Computed values

We ran DFT-HSE06 on RhTa [Cmmm] (remark: doubtful: the average over energy may be far from the value at the Fermi level itself, and can even change the other way) and found that its density of states within about 0.2 eV of the Fermi energy is 0.568 states/eV per atom. We ran DFT-r2SCAN on BaSc2Al2O7 [P63/m] (at 4.5 GPa) and found that its B_0 is 161 GPa. We ran vdW-DF-C09 on AuCo4Ta [F-43m] (remark: doubtful) and found that its magnetic moment per atom is 0.44 Bohr magnetons per atom. In experiments on unstrained AlPO4 (P3121), the volume is 12.86 Å³/atom (diffraction). When beta-berlinite (aluminum phosphate) (+2% biaxial strain in the (0001) plane) is calculated with DFT-r2SCAN, the V/N is 14.4 Å^3/atom. When Al3Co3W2 [P4mm] is calculated with EAM (force field) (remark: doubtful: it relaxed to a cell whose proportions differ from the given one's by over 8%), the G_VRH is 47.54 GPa, the polycrystalline Young's modulus (Hill) is 128.0 GPa, the C11 is 197.5 GPa, the C12 is 90.14 GPa, the C13 is 124.5 GPa and the C33 is 177.0 GPa. We ran DFT (LDA) on HNZr [P4_2/mmc] (remark: doubtful: it includes the strain energy of another functional's geometry) and found that its ΔE relative to the F-43m configuration is 238.0 meV/atom. When BaMg2O7Si2 [C2/c] (-1% uniaxial strain along [100]) is calculated with DFT-r2SCAN, the elastic strain energy is 0.312 meV/atom and the uniaxial stress σ (positive in tension) is -0.770 GPa. When AsSb2Te [C2/m] is calculated with DFT-HSE06 (remark: doubtful: it includes the strain energy of another functional's geometry), the ΔE relative to the R-3m configuration is 30.21 meV/atom.